pyrochlore Y2Ti2O7: calculated and measured properties

Density: calculated: SCAN 5 g/cm³; DFT-PBEsol 5.05 g/cm³; hybrid DFT (HSE06) 5.02 g/cm³; PBE0 5.02 g/cm³; r2SCANh 5.01 g/cm³; DFT (r2SCAN) 4.98 g/cm³; r2SCAN+U 4.97 g/cm³; r2SCAN+rVV10 5.01 g/cm³; HSEsol 5.13 g/cm³ | measured: 5030 kg/m³, or 5.03 g/cm³
Bulk modulus: calculated: DFT-PBEsol 200 GPa; PBE0 208 GPa; RPBE 173 GPa; revPBE+D3 190 GPa; PBE+D3 193 GPa; DFT (LDA) 214 GPa; HSEsol 218 GPa; r2SCANh 210 GPa; DFT (r2SCAN) 204 GPa; r2SCAN+D4 206 GPa; DFT-PBE 185 GPa; r2SCAN+rVV10 207 GPa; revPBE 176 GPa; hybrid DFT (HSE06) 207 GPa | measured: 204 GPa (high-pressure X-ray diffraction); 170.7 GPa (single crystal, resonant ultrasound spectroscopy)
Formation energy: calculated: PBE0 -3.522 eV/atom; DFT (LDA) -3.716 eV/atom; DFT (r2SCAN) -3.646 eV/atom; vdW-DF-cx -3.499 eV/atom; PBE+D3 -3.396 eV/atom; r2SCAN+rVV10 -3.709 eV/atom; revPBE+D3 -3.297 eV/atom; r2SCAN0 -3.731 eV/atom; DFT-PBE -3.334 eV/atom; SCAN -3.692 eV/atom; revPBE -3.16 eV/atom; DFT-PBEsol -3.427 eV/atom; vdW-DF3-opt2 -3.583 eV/atom; hybrid DFT (HSE06) -3.502 eV/atom | measured: -3870 kJ/mol, or -3.65 eV/atom (formation enthalpy, powder, 298.15 K, oxide melt solution calorimetry)